First-principles data

CsCuS$_6$ (P-1) by vdW-DF3-opt2 → a-axis length 7.023 Å, lattice constant b 10.624 Å, cell parameter along the c axis 11.134 Å, α 74.67 degrees, unit-cell angle β 87.33 degrees, interaxial angle gamma 78.55 degrees
Ba$_3$Ta$_2$Se$_9$ (P2$_1$/c) by revPBE+D3 → a-axis length 7.262 Å, lattice constant b 12.211 Å, cell parameter along the c axis 17.417 Å, unit-cell angle β 97.47 degrees [measured: a = 7.358, b = 12.374, c = 17.593 Å (monoclinic Ba3TM2Se9 type, 273 K, single-crystal XRD, on the paper's own axes)]
B2 IrAl (Pm-3m) by optB86b-vdW → a-axis length 3.003 Å [measured: a = 2.988 Å (B2, Ir-rich, nominal 49 at.% Al, ingot alloy, XRD)]
Ba3InS4Cl (I4/mcm) by r2SCAN+D3 → calculated min. direct gap 3.40 eV
SbTeI (C2/m) by optB88-vdW → average volume per atom 36.4 A^3/atom [measured: volume 34.63 Å³/atom (diffraction)]
Cs$_3$Nb$_2$AsSe$_{11}$ (Cc) by SCAN → average volume per atom 32.5 A^3/atom [measured: volume 31.08 Å³/atom (diffraction)]
CuAs2O4 (P42/mbc) by HSE06+D3 → compression modulus 41 GPa
CsOs$_2$O$_6$ (Fd-3m) by B3LYP → average volume per atom 14.9 A^3/atom